First-principles data

rhombohedral SiSn [R3m, no. 160]
functional: DFT-PBE
remark: doubtful
DOS near EF (about ±0.4 eV): 0.144 states/eV per atom

rhombohedral KCrSe2 [R3m, no. 160], on the lattice of KTiSe2
functional: DFT-PBEsol
largest single-site spin moment (m_max): 2.974 Bohr magnetons

wurtzite SiGe [P63mc], -1.5% uniaxial strain along [1-100]
functional: Tersoff (force field)
lowest zone-centre optic mode frequency (negative when imaginary): 126.7 1/cm

EuCaBi [I4/mmm]
functional: SevenNet-0 (machine-learned potential)
C44: 8.60 GPa
ν (Hill average): 0.336
polycrystalline longitudinal sound velocity: 2.415 km s⁻¹
transverse wave speed cT in a polycrystalline solid: 1.201 km s⁻¹
ΘD (elastic): 122.4 K

hexagonal hafnium(III) nitride [P63/mmc, no. 194]
functional: DFT-PBE
DOS near EF (about ±0.2 eV): 0.258 states/eV per atom

trigonal AlYO3 [P3m1, no. 156], -1% biaxial strain in the (0001) plane
functional: HSE06@PBE
calculated Eg: 4.70 eV

tetragonal Ba2TiSnO6 [P4/mmm, no. 123], -1.6% biaxial strain in the (100) plane
functional: DFT-PBE
remark: doubtful
effective mass of electrons: 0.70 m₀

ScIn2GaN4 [Cm], at 5 GPa
functional: DFT-PBEsol
longest Sc bond length in the first coordination shell: 2.112 angstrom
(V − V0)/V0: -3.116 %

trigonal CaCd2P2 [P-3m1, no. 164]
functional: DFT-PBE
bulk modulus B0: 57 GPa

In5AlP6 [P-4m2], +2.4% uniaxial strain along [001]
functional: MACE-MPA-0 (machine-learned potential)
E_strain: 2.545 meV per atom
tension-positive uniaxial stress: 1.379 GPa

elemental rhodium
functional: DFT-PBE
atomic volume: 14.1 Å³ per atom
experiment: volume 13.75 Å³/atom (diffraction)

orthorhombic ferrous disulfide, -1% biaxial strain in the (001) plane
functional: DFT-HSE06
calculated Eg: 2.07 eV

hexagonal W6MoN7 [P-6m2, no. 187], +3% biaxial strain in the (11-20) plane
functional: DFT-PBEsol
atomic volume: 10.5 Å³ per atom

burnt lime
functional: DFT-PBEsol
calculated Eg: 3.56 eV
experiment: band gap 6.9 eV (direct, from optical data)

MoAs2 [Pa-3]
functional: DFT-PBEsol
atomic volume: 19.7 Å³ per atom
experiment: MoAs2 (C2): volume 16.77 Å³/atom (diffraction)

hexagonal Sc2NiZn [P63cm, no. 185]
functional: DFT-PBE
unit cell dimension a: 7.335 angstrom
unit-cell edge length c: 9.064 angstrom

rhombohedral magnesium tin nitride [R3m, no. 160]
functional: DFT-PBE
C44: 44.85 GPa

trigonal La2Au2GeSn [P3m1, no. 156]
functional: PET-MAD-S 1.6 (machine-learned potential)
formation energy from the elements: -0.93 eV atom⁻¹

IrPtSi2 [Pmn21], -2.25% uniaxial strain along [010]
functional: DFT-PBEsol
unit cell dimension a: 3.566 angstrom
lattice constant b: 5.302 angstrom
unit-cell edge length c: 6.057 angstrom
crystal density: 12.86 g/cm3
mean nearest-neighbour distance: 2.399 angstrom
shortest Pt–neighbor distance in the first coordination shell: 2.392 angstrom

monoclinic HfTiSe2Te2 [P2/m, no. 10]
functional: DFT-r2SCAN
formation energy from the elements: -1.14 eV atom⁻¹

monoclinic HfTiGeSi3 [C2, no. 5], -1.2% biaxial strain in the (001) plane
functional: DFT-PBE
atomic volume: 15.4 Å³ per atom

CaPbTi2O6 [Pmm2], at 2.5 GPa
functional: DFT-PBE
unit cell dimension a: 3.763 angstrom
lattice constant b: 7.616 angstrom
unit-cell edge length c: 4.527 angstrom
crystal density: 5.619 g/cm3
mean nearest-neighbour distance: 1.972 angstrom
mean distance between the titanium site and the 6 closest atoms: 2.062 angstrom

orthorhombic Co2PtNi [Cmmm, no. 65]
functional: revTPSS
DOS near EF (about ±0.2 eV): 0.924 states/eV per atom
average vF: 3.566 10⁵ m/s
near-EF spin polarization: -65.81 %
largest single-site spin moment (m_max): 1.760 Bohr magnetons

orthorhombic FeNiB [Fmmm, no. 69], -3% biaxial strain in the (010) plane
functional: optB88-vdW
DOS near EF (about ±0.2 eV): 0.853 states/eV per atom
near-EF spin polarization: -9.79 %
largest single-site spin moment (m_max): 1.572 Bohr magnetons

fluorite-type CoSi2 [Fm-3m]
functional: DFT-r2SCAN
lowest zone-centre optic mode frequency (negative when imaginary): 339.3 1/cm

CaMgNCl [I-4m2]
functional: PBE+rVV10L
effective mass of electrons: 0.23 m₀

Zr2S3Se [P3m1]
functional: SevenNet-l3i5+D3(BJ) (machine-learned potential)
C44: 10.53 GPa

B3 titanium(III) nitride
functional: DFT-PBEsol
remark: without LO-TO splitting
highest Γ-point phonon frequency: 568 1/cm

cubic MgZnAl4O8 [F-43m, no. 216], +3.6% biaxial strain in the (001) plane
functional: MACE-MPA-0+D3(BJ) (machine-learned potential)
atomic volume: 9.8 Å³ per atom

VZrSe4, 2D sheet
functional: DFT-PBE
mean nearest-neighbour distance: 2.576 angstrom
thickness t measured between outermost atomic centres: 3.247 angstrom
unit cell dimension a: 3.598 angstrom
lattice constant b: 6.239 angstrom
mean distance between the zirconium site and the 6 closest atoms: 2.675 angstrom

trigonal In2AsP [P3m1, no. 156]
functional: B3PW91
calculated smallest direct gap: 1.000 eV

trigonal ReSSe [P-3m1, no. 164], +1% biaxial strain in the (0001) plane
functional: r2SCAN+D3(BJ)
atomic volume: 18.9 Å³ per atom